[DFT (PBE)] shandite-type Ni3S2Sn2 in R-3m, No. 166, external pressure of 7.5 GPa: calculated band gap = 0.00 eV [experiment: Ni3S2Sn2 (R-3m) at ambient pressure: band gap = 0 eV (metallic, no gap)]
[DFT (PBEsol)] IrRu in P-3m1, No. 164: volume = 13.7 Å³/atom